Computed values

intermetallic Ba3La6CoCu2 [P-31m], ordered P-31m structure with 33% unlike-atom pairs by r2SCAN meta-GGA -> volume 39 Å³ per atom
magnesium lanthanum tantalum oxide Mg2LaTaO6 [R-3], under 2.5 GPa pressure by PET-MAD-S 1.6 (machine-learned potential) -> volume 13 Å³ per atom
intermetallic Ti2Co [I4/mmm], +2.4% uniaxial strain parallel to [110] by DFT (PBEsol) -> volume 14 Å³ per atom [lab value: unstrained Ti2Co (Fd-3m): volume = 12.70 Å³/atom (diffraction)]
Ga2Se2Te [I4_1md] by MACE-MPA-0 (machine-learned potential) -> volume 30 Å³ per atom [lab value: volume = 28.26 Å³/atom (diffraction)]
tantalum antimonide Ta3Sb4 [I4/mmm] by HSE06 hybrid DFT (remark: doubtful: it includes the strain energy of another functional's geometry) -> formation energy -0.1 eV per atom
tungsten aluminum sulfide WAlS4 [Pmmm] by r2SCAN meta-GGA -> volume 19 Å³ per atom
Mg2Ge3ZnO6 [Pm] by r2SCAN-L -> calculated smallest direct gap 1.860 eV
In2Al4P3As3 [P3m1] by HSE06 hybrid DFT -> calculated smallest direct gap 1.764 eV
intermetallic MnNi7 [P-6m2] by PBEsol+DMFT -> calculated band gap 0.0 eV
intermetallic Ni4Al3 [I4/mmm] by PET-OMat-S (machine-learned potential) -> volume 12 Å³ per atom
indium chromium sulfide InCr5S8 [C2/m] by MACE-MPA-0 (machine-learned potential) -> volume 19 Å³ per atom
lanthanum nickel arsenide LaNiAs2 [P4/nmm], (001) in-plane biaxial strain of -1% by SCAN+rVV10 -> density of states within about 0.2 eV of the Fermi level 0.699 states/eV per atom
Sn3GeS4Se4 [P2/m] by PET-MAD-S 1.6+D3(BJ) (machine-learned potential) -> bulk modulus 37 GPa
intermetallic FeNi5 [Cmmm] by DFT (PBEsol) -> volume 11 Å³ per atom
titanium niobium oxide TiNbO4 [I-4m2] by DFT (PBEsol) -> net magnetic moment 0.1 μB per atom
C14 TaCo2 [P6_3/mmc], +3.6% biaxial (10-10) strain at constant perpendicular cell length by r2SCAN meta-GGA -> mean distance to the nearest neighbour 2.513 Å, shortest distance from Co to its first shell of neighbours 2.371 Å, longest distance from Co to its first shell of neighbours 2.447 Å
Al4NSb3 [Cm] by r2SCAN meta-GGA -> volume 25 Å³ per atom
intermetallic MgHfNi4 [F-43m], (001) in-plane biaxial strain of -1.2% by LAK -> calculated band gap 0.0 eV
CaTiN2 [Pmmn] by r2SCAN meta-GGA -> lattice constant a 3.633 Å, lattice constant b 3.914 Å, lattice constant c 7.549 Å, density 3.588 g/cm³, mean distance to the nearest neighbour 2.018 Å [lab value: a = 3.613, b = 3.937, c = 7.542 Å (293 K, diffraction, on the paper's own axes)]
SrPb2SnTe3S [Pm] by PET-MAD-S 1.6 (machine-learned potential) -> bulk modulus 33 GPa
intermetallic ZrPt7 [Fm-3m] by HSE06 hybrid DFT (remark: doubtful: it includes the strain energy of another functional's geometry) -> formation energy -0.6 eV per atom
magnesium mercury sulfide Mg4HgS5 [R-3m] by revTPSS -> onset of strong absorption (10 per μm) 2.777 eV, reflectance at 589 nm 24.67 %, refractive index at 589 nm 2.973, extinction coefficient at 589 nm 0.039, refractive index at 193 nm 2.291, extinction coefficient at 193 nm 1.998
CsInI3 [R-3], +0.75% biaxial strain in the (0001) plane by r2SCAN meta-GGA -> volume 46 Å³ per atom
Nb2SSeTe2 [P3m1], ordered P3m1 structure with 31% unlike-atom pairs by vdW-DF3-opt1 -> density of states within about 0.4 eV of the Fermi level 0.768 states/eV per atom
intermetallic Mn3Al5 [Cmmm], (001) in-plane biaxial strain of +0.75% by r2SCAN meta-GGA -> net magnetic moment 0.0 μB per atom
hafnium molybdenum chromium nitride HfMo2CrN4 [P3m1] by HSE06 hybrid DFT -> net magnetic moment 0.3 μB per atom
intermetallic TaMnNi5Rh [Pmmm] by DFT-LDA -> density of states within about 0.2 eV of the Fermi level 0.798 states/eV per atom, spin polarisation near the Fermi level 11.25 %, largest spin moment on one atom 3.192 μB
SrGaSiH [P3m1], (10-10) in-plane biaxial strain of -1.2% by HSE06 hybrid DFT -> lowest optical phonon at the zone centre (negative if imaginary) 129.9 cm⁻¹
Sr2Zn3Al5 [P-4m2], +3% biaxial strain in the (110) plane, other dimensions held by DFT (PBEsol) (remark: doubtful) -> density of states within about 0.2 eV of the Fermi level 0.372 states/eV per atom
intermetallic RhGa2Al6 [P-62m] by WC -> formation energy -0.3 eV per atom
WSTe [Aem2] by BEEF-vdW -> calculated band gap 0.0 eV
Cr3W6Re2 [C2/m] by PET-OMat-S (machine-learned potential) -> shear modulus (Hill average) 123.0 GPa, Young's modulus (Hill average) 320.8 GPa, Poisson's ratio (Hill average) 0.304, longitudinal speed of sound in a polycrystal 5.140 km/s, transverse speed of sound in a polycrystal 2.725 km/s, elastic Debye temperature 368.7 K